With r2SCAN+rVV10, we obtain for Cs2LiAlAsP (space group P-1) a volume of 32.4 Å³ per atom.
Calculations on GeSi3O (space group P3) with DFT (r2SCAN) yield a volume of 18.5 Å³ per atom.
With r2SCAN+rVV10, we obtain for LaTa3W3MoS14 (space group Pm) (no spin) a volume of 21.0 Å³ per atom.
Calculations on BiAs (space group R3) with r2SCAN+rVV10 yield a volume of 30.0 Å³ per atom.
With r2SCAN+rVV10, we obtain for rock-salt LaO (space group Fm-3m) a volume of 16.9 Å³ per atom.
Calculations on Ce2Si3 (space group Imm2) with DFT (r2SCAN) yield a volume of 23.7 Å³ per atom.
With r2SCAN+rVV10, we obtain for wurtzite InN (space group P6_3mc) a volume of 15.5 Å³ per atom. When it is measured, the volume is 15.39 Å³/atom (diffraction).
Calculations on GeOsSe (space group Pmn2_1) with r2SCAN+rVV10 yield a volume of 17.3 Å³ per atom.
Calculations on Ba4La4Cu4Ti4O23 (space group P4/mmm) with DFT (r2SCAN) yield a volume of 12.6 Å³ per atom.
With r2SCAN+U, we obtain for Ca3Co2Ge3O12 (space group Ia-3d) a volume of 11.6 Å³ per atom.
With r2SCAN+rVV10, we obtain for NaSrAlH2F4 (space group P321) a volume of 12.8 Å³ per atom.
Calculations on LiCaAlN2 (space group P-1) with DFT (r2SCAN) yield a volume of 11.4 Å³ per atom.
Calculations on La2HfTe4Se (space group Pnma) with r2SCAN+rVV10 yield a volume of 29.3 Å³ per atom.
With r2SCAN+rVV10, we obtain for SnGeF4 (space group P212121) a volume of 16.6 Å³ per atom.
With r2SCAN+rVV10, we obtain for NaSb2F9 (space group P3c1) a volume of 15.6 Å³ per atom.
Calculations on LaNi2Ge2 (space group I4/mmm) with DFT (r2SCAN) yield a volume of 17.3 Å³ per atom.